1. AlGa2BP4 (space group P-42m, No. 111): LDA volume 17.4 Å³/atom
2. Sn3AsO4F3 (space group R3): PBEsol formation energy -1.70 eV/atom
3. In2TaAsO8 (space group Cmmm): PBEsol hole mass (harmonic mean over directions) 1.887 m_e, shear modulus (Hill average) 82.39 GPa, Young's modulus (Hill average) 215.7 GPa, Poisson's ratio (Hill average) 0.309, longitudinal speed of sound in a polycrystal 6.401 km/s
4. RhAl2 (space group C2/m, No. 12): r2SCAN density 6.043 g/cm³, mean distance to the nearest neighbour 2.579 Å, lattice constant a 8.769 Å, lattice constant b 2.877 Å, lattice constant c 7.348 Å, β of the conventional cell 111.6 °
5. skippenite (Bi2Se2Te) (space group R-3m, No. 166), at 6 GPa: r2SCAN+rVV10 theoretical smallest direct gap 0.750 eV [measured: Bi2Se2Te (alloy, R-3m) at ambient pressure: band gap 0.25 eV (ARPES at 10-80 K)]
6. SnPb2STe2 (space group P3m1, No. 156), at 3 GPa: r2SCAN lowest optical phonon at the zone centre (negative if imaginary) 30.49 cm⁻¹
7. AgKF2 (space group R-3m, No. 166): LDA volume 18.6 Å³/atom
8. Li5NaTePo2 (space group Imm2, No. 44): optB86b-vdW electron effective mass 0.19 m_e
9. NaH2SI (space group Pmma, No. 51): PBEsol hole mass (harmonic mean over directions) 0.849 m_e, shear modulus (Hill average) 4.85 GPa, Young's modulus (Hill average) 12.91 GPa, Poisson's ratio (Hill average) 0.331, longitudinal speed of sound in a polycrystal 2.712 km/s
10. ordered Rb1.25K0.75S (space group Pm, No. 6): PET-MAD-S 1.6 (machine-learned potential) volume 33.4 Å³/atom
11. AgLa2Si (space group Pmmm, No. 47): WC density of states within about 0.2 eV of the Fermi level 0.794 states/eV per atom, mean Fermi velocity 3.325 10⁵ m/s
12. Si4CGe3 (space group P-4m2, No. 115): PBEsol (remark: without LO-TO splitting) highest zone-center phonon 541 cm-1
13. CaF2-type NiSi2, +3.6% biaxial strain in the (111) plane: HSE12s volume 13.5 Å³/atom [measured: unstrained NiSi2 (Fm-3m): volume 13.17 Å³/atom (diffraction)]
14. ZnFe6Ge (space group P4/mmm, No. 123), -0.8% biaxial strain in the (001) plane: PBEsol+SOC magnetic moment 1.75 μB/atom
15. ordered ZnS0.8Te0.2 (space group R3m, No. 160), at 4.5 GPa: r2SCAN (remark: without LO-TO splitting) highest zone-center phonon 364 cm-1
16. Cu3Cr (space group Fm-3m, No. 225): MS-PBEl (remark: not the ground state) density of states within about 0.2 eV of the Fermi level 0.420 states/eV per atom, mean Fermi velocity 6.315 10⁵ m/s, spin polarisation near the Fermi level -6.27 %, largest spin moment on one atom 3.475 μB
17. Cd3Se2Te (space group Pmm2, No. 25): Stillinger-Weber (force field) volume 29.7 Å³/atom
18. AgPdYGe2 (space group I-4m2, No. 119): r2SCAN density of states within about 0.2 eV of the Fermi level 0.309 states/eV per atom
19. Na2AgBi (space group Cmcm): PET-OMAD-S+D3(BJ) (machine-learned potential) volume 24.6 Å³/atom
20. BiRb2OF5 (space group I4mm, No. 107): PBE0 volume 21.3 Å³/atom
21. RuTi2ZrN4 (space group R3m, No. 160): PBEsol elastic constant C33 328.8 GPa, elastic constant C44 177.8 GPa, Poisson's ratio (Hill average) 0.277, longitudinal speed of sound in a polycrystal 8.190 km/s, transverse speed of sound in a polycrystal 4.546 km/s, elastic Debye temperature 699.7 K
22. Ir5Ta (space group C2/m, No. 12), on the lattice of TaPt5: PBEsol lowest optical phonon at the zone centre (negative if imaginary) 93.98 cm⁻¹
23. CuMoTiHf (space group F-43m, No. 216): HSE06 density of states within about 0.2 eV of the Fermi level 0.617 states/eV per atom, mean Fermi velocity 4.218 10⁵ m/s, shear modulus (Hill average) 61.59 GPa, Young's modulus (Hill average) 163.4 GPa, elastic constant C11 228.8 GPa, elastic constant C12 121.5 GPa
24. Sr4SbPBr2 (space group I-4m2, No. 119): LDA longitudinal speed of sound in a polycrystal 3.757 km/s, transverse speed of sound in a polycrystal 2.183 km/s, elastic Debye temperature 229.0 K